At the B1WC level, FePTe [P21/c] shows a theoretical band gap of 1.93 eV.
At the HSE level, InBr2Cl [P1] shows a theoretical band gap of 4.05 eV.
At the HSE level, LaCrSi2 [Cmcm] (remark: not the ground state) shows a theoretical band gap of 0.00 eV.
At the RS-DDH+SOC level, AgTaCl6 [R-3] (+0.75% biaxial strain in the (0001) plane) shows a theoretical band gap of 4.11 eV.
According to HSE, In3GaP4 [Pmm2] (on the lattice of In3GaAs4) has a theoretical band gap of 0.90 eV. Experiment gives In0.75Ga0.25P (P63mc) a band gap of 1.6 eV (nanostructure, 10 K, photoluminescence assigned to band-to-band emission).
According to optB88-vdW, In2Ga3As4Sb [I-4m2] has a theoretical band gap of 0.00 eV.
At the HSE level, SrSbNO2 [Ima2] shows a theoretical band gap of 1.03 eV.
At the HSE level, AgGaSSe [I212121] shows a theoretical band gap of 1.87 eV. In experiments on AgGaSSe (alloy, I-42d), the band gap is 2.33 eV (nanostructure, UV-vis absorption edge extrapolation).
According to HSE, Li2TlAsBr6 [R-3] has a theoretical band gap of 3.20 eV.
According to DD-RSH-CAM, Li2AlBS4 [I-4] has a theoretical band gap of 4.82 eV.
At the HSE level, Ga2Si [C2/m] (on the lattice of Ga2Al) shows a theoretical band gap of 0.00 eV.
According to MS-B86bl, ZnAl5 [P-1] has a theoretical band gap of 0.00 eV.
At the HSEsol level, WNbMoAl [P4mm] shows a theoretical band gap of 0.00 eV.
At the HSE level, MoP2 [Cmc21] (-1% biaxial strain in the (100) plane) shows a theoretical band gap of 0.00 eV. In the lab, unstrained MoP2 (orthorhombic Cmc21) shows a band gap of 0 eV (metallic, no gap).
According to HSE, CdHg5S2Se4 [P1] (+0.5% biaxial strain in the (001) plane) has a theoretical band gap of 0.24 eV.
At the HSE level, SrMnSn [P4/nmm] shows a theoretical band gap of 0.17 eV.
According to DD-RSH-CAM, kesterite Cu2ZnSnS4 has a theoretical band gap of 1.67 eV.
At the WC level, MgZnO2 [R3m] (+1% biaxial strain in the (0001) plane) shows a theoretical band gap of 1.60 eV. As measured, Mg0.5Zn0.5O (alloy) has a band gap of 4.5 eV (film, metastable solid solution).
According to HSE12+SOC, diamond (C) has a theoretical band gap of 5.70 eV. Experiment gives it a band gap of 5.48 eV (diamond, 298 K).
According to EV93, RhPCl2 [P3m1] has a theoretical band gap of 1.88 eV.
At the GGA-PBEsol level, GdBr2I [Cmcm] shows a theoretical band gap of 1.13 eV.
According to r²SCAN, NaLiTeO4 [I-4] (+0.8% uniaxial strain along [110]) has a theoretical band gap of 3.49 eV.
According to HSE, GaBAs2 [P-4m2] (at 3 GPa) has a theoretical band gap of 1.15 eV.
At the HSE12 level, α-PbO2-type SnO2 [Pbcn] (+2.4% biaxial strain in the (001) plane) shows a theoretical band gap of 3.34 eV. Measurements on SnO2 (Pbcn) find a band gap of 3.74 eV (film, optical transmission).
According to LDA, In7PAs5Sb [R3m] has a theoretical band gap of 0.00 eV.
According to HSE, NbIr2Cu [P4/mmm] has a theoretical band gap of 0.00 eV.
According to RS-DDH, Cs2NaAlBr5F [I4mm] has a theoretical band gap of 5.37 eV.
At the DD-r2SCANH level, BaSr3Cl4I4 [I4mm] shows a theoretical band gap of 5.15 eV.
At the HSE level, WPt2S2Se4 [P3m1] shows a theoretical band gap of 0.00 eV.
At the SCAN+rVV10 level, Pb5S4Te [I-4m2] shows a theoretical band gap of 0.47 eV.
According to r2SCAN+D3(BJ), Au2P2SeS3 [P1] has a theoretical band gap of 0.32 eV.
At the DD-r2SCANH level, MgCd3Zn2Se6 [P3m1] (+1.6% biaxial strain in the (11-20) plane) shows a theoretical band gap of 2.13 eV.